First-principles data

Within MS-B86bl, AlHf5Zn4 (P4/mmm) is found to have a calculated band gap of 0.00 eV.
Experiment gives unstrained BaS (rock salt, Fm-3m) a band gap of 3.78 eV (indirect). rocksalt barium sulfide (+2.4% equibiaxial strain in (111), other strain components zero) was studied in HSE, where its calculated band gap equals 3.16 eV.
Within r2SCAN+SOC, Al6Nb (C2/m) (+1.6% strain applied along the [001] axis) is found to have a calculated band gap of 0.00 eV.
TiWPt2Al4 (Pmm2) (-3% biaxial strain in the (001) plane) was studied in HSE, where its calculated band gap equals 0.00 eV.
AgCu3Pb2Te6 (P1) (+1.5% strain applied along the [001] axis) was studied in HSE, where its calculated band gap equals 0.00 eV.
Within vdW-DF-cx, BiHf (P2_13) is found to have a calculated band gap of 0.00 eV.
Within SOGGA11-X, ClO3RbU (P2_1/m) is found to have a calculated band gap of 6.25 eV.
Within HSE06+D3(BJ), Hf2S2Se4V (Cm) is found to have a calculated band gap of 0.00 eV.
CuMnSc4Se8 (R3m) was studied in PBEsol+DMFT, where its calculated band gap equals 0.00 eV.
Experimentally, MgTe (F-43m) has a band gap of 3.5 eV (quoted in the Experimental column of Table 1). magnesium telluride (MgTe) (F-43m) was studied in B3PW91, where its calculated band gap equals 3.65 eV.
Within HISS, Ni3Pt2Rh (P3m1) is found to have a calculated band gap of 0.00 eV.
BaBi2 (Fd-3m) was studied in HSE, where its calculated band gap equals 0.00 eV.
Al2Co6Mg3Si (Immm) was studied in HSEsol, where its calculated band gap equals 0.00 eV.
AgI6Na (P-1) (+1.5% equibiaxial strain in (001), other strain components zero) was studied in LC-ωPBE (remark: doubtful: it relaxed to a cell whose proportions differ from the given one's by over 8%), where its calculated band gap equals 5.46 eV.
Ca2N2Sn (C2/m) (same cell size and shape as Ca2FeN2) was studied in HSE, where its calculated band gap equals 0.00 eV.
C3Ta2 (Cmcm) was studied in r2SCAN-L, where its calculated band gap equals 0.00 eV.
Within HSE, Cr3MnO8 (Cm) is found to have a calculated band gap of 0.64 eV.
Experiment gives unstrained Pt (Fm-3m) a band gap of 0 eV (a metal, no gap). Pt (R-3m) (+2% biaxial strain in the (0001) plane) was studied in HSE, where its calculated band gap equals 0.00 eV.
Ga3BN2P2 (P3m1) (on the lattice of Al3BN2P2) was studied in GGA-PBEsol, where its calculated band gap equals 0.00 eV.
MoO2Si (P3m1) (at 4 gigapascals) was studied in r²SCAN, where its calculated band gap equals 0.00 eV.
LaFeIrAsP (C222) was studied in HISS, where its calculated band gap equals 0.00 eV.
Within GW (G₀W₀@LDA), AlGeHSr (P3m1) (+2% (10-10) biaxial strain) is found to have a calculated band gap of 0.94 eV.
Cd2Mg2Se3Te (Cm) was studied in revM06, where its calculated band gap equals 3.64 eV.
Nb3Pt8W (Immm) was studied in TM, where its calculated band gap equals 0.00 eV.